orthorhombic Ir2PtCuAl4 (space group C222) / HSE06 hybrid DFT / density of states within about 0.2 eV of the Fermi level 0.244 states/eV per atom / shear modulus (Hill average) 99.48 GPa / Young's modulus (Hill average) 256.6 GPa / Poisson's ratio (Hill average) 0.290 / longitudinal speed of sound in a polycrystal 5.438 km/s / transverse speed of sound in a polycrystal 2.958 km/s
tetragonal MgTi2Sn (space group P4/mmm) / DFT-LDA (remark: without LO-TO splitting) / highest zone-center phonon frequency 307 cm⁻¹
HgGaSTe (space group P-3m1) / vdW-DF3-opt2 / density of states within about 0.2 eV of the Fermi level 0.235 states/eV per atom
tetragonal Ag2Ni2AsP (space group P4mm) / AM05 / density of states within about 0.2 eV of the Fermi level 0.704 states/eV per atom
RuCuGaAl (space group F-43m) / OFR2 / formation energy -0.26 eV per atom
hexagonal Y2O3 (space group P-3m1) / r2SCAN+D3(BJ) / static dielectric constant 18.1 [lab value: Y2O3 (cubic, Ia-3): static permittivity 15]
La3Rh2In3 (space group P-62m) / PET-OMAD-S (machine-learned potential) / lowest optical phonon at the zone centre (negative if imaginary) 40.84 cm⁻¹
trigonal In6NP2As3 (space group P3m1), -2% biaxial strain parallel to (0001) / LC-ωPBE / volume 23.2 Å³ per atom
KBa2ReO6 (space group Fm-3m) / r2SCAN meta-GGA / calculated band gap 2.21 eV
rhombohedral GaAl2B2Sb5 (space group R3m) / sX-LDA / calculated band gap 0.00 eV
monoclinic SnSi2O6 (space group C2) / SCAN+rVV10 / volume 13.6 Å³ per atom
rhombohedral Na2TaBiO6 (space group R3), +1.6% biaxial strain parallel to (0001), zero out-of-plane strain / DFT (PBEsol) / lowest optical phonon at the zone centre (negative if imaginary) 34.89 cm⁻¹ / mean electronic relative permittivity 6.361 / long-wavelength refractive index (mean over directions) 2.522
monoclinic SnPtS3Se (space group Cm) / HSE06 hybrid DFT / calculated smallest direct gap 1.859 eV
monoclinic Sn3Pb3C4Ge2 (space group Cm) / DFT-LDA / density of states within about 0.4 eV of the Fermi level 0.099 states/eV per atom / energy of mixing from Pb3C2Ge and Sn3C2Ge in the Imm2 structure 1.905 meV/atom
wurtz-stannite Cu2ZnSiS4, under uniaxial strain of +2.25% in the [001] direction, other dimensions fixed / r2SCAN+D3(BJ)-ATM / mean electronic relative permittivity 6.693 / long-wavelength refractive index (mean over directions) 2.587
InAl5Sb6 (space group R3) / DFT (PBEsol) / shear modulus (Hill average) 26.72 GPa / Young's modulus (Hill average) 68.38 GPa / elastic constant C11 91.01 GPa / elastic constant C12 36.24 GPa / elastic constant C13 26.39 GPa
α-Mg2C3, -3.6% biaxial strain parallel to (001) / r2SCAN meta-GGA / lattice constant a 5.074 Å / lattice constant b 6.172 Å / lattice constant c 3.849 Å / density 2.332 g/cm³ / mean distance to the nearest neighbour 1.650 Å / shortest distance from C to its first shell of neighbours 1.317 Å [lab value: Mg2C3 (Pnnm): a = 5.279 Å (powder X-ray diffraction, on the paper's own axes); unstrained Mg2C3 (Pnnm): density 2.21 g/cm³ (X-ray density)]
trigonal Pt2Se3Te (space group P3m1), -2% strain applied along the [1-100] axis / HSE06+D3(BJ) / calculated band gap 0.00 eV
NaSbSe2 (space group R-3m), -1.5% biaxial strain in the (11-20) plane / r2SCAN meta-GGA / volume 25.3 Å³ per atom
tetragonal LuCo2Ge2 (space group I4/mmm), +1.5% strain applied along the [001] axis / HISS / lowest optical phonon at the zone centre (negative if imaginary) 108.1 cm⁻¹
monoclinic Sc3SbGa4O12 (space group P2) / HSE06 hybrid DFT / calculated band gap 3.79 eV
β-Ga2Se3 (space group Cc), -0.8% biaxial strain parallel to (001) / DD-r2SCANH / calculated smallest direct gap 2.450 eV [lab value: unstrained Ga2Se3 (β, Cc): band gap 1.98 eV (300 K, electrical)]
L12 HfPt3 (space group Pm-3m) / r2SCAN-L / calculated band gap 0.00 eV
tetragonal WCo3 (space group I4/mmm) / PBEsol+SOC / net magnetic moment 0.40 μB per atom
cubic KSrRhH6 (space group F-43m) / HSE06 hybrid DFT / calculated band gap 4.39 eV
cubic Sr6ZrSe8 (space group Fm-3m) / DFT (PBEsol) / hole mass (harmonic mean over directions) 0.525 m_e / shear modulus (Hill average) 25.85 GPa / Young's modulus (Hill average) 64.18 GPa / elastic constant C11 92.87 GPa / elastic constant C12 15.56 GPa
β-Lu2Si2O7, under an applied pressure of 16 GPa / HSE06 hybrid DFT / calculated band gap 6.71 eV [lab value: Lu2Si2O7 (C2/m) at ambient pressure: optical gap 7.15 eV (10 K, exciton peak in synchrotron VUV luminescence excitation)]
bismuthinite (Bi2S3) (space group Pnma) / DD-RSH-CAM+SOC / calculated smallest direct gap 1.495 eV [lab value: Bi2S3 (Pnma): smallest direct gap 1.7 eV (electrodeposited film)]
rhombohedral MgLa2HfO6 (space group R3) / MACE-MPA-0 (machine-learned potential) / volume 13.4 Å³ per atom
cubic CoAl (space group P213) / HSE06 hybrid DFT / calculated band gap 0.46 eV [lab value: CoAl (Pm-3m): band gap 0 eV (metallic, no gap)]
HgZn4Se3Te2 (space group Imm2) / DFT (PBEsol) / bulk modulus 56 GPa
stannite-type Cu2HgSnSe4, +1.5% strain applied along the [110] axis / SevenNet-l3i5+D3(BJ) (machine-learned potential) / lowest optical phonon at the zone centre (negative if imaginary) 28.93 cm⁻¹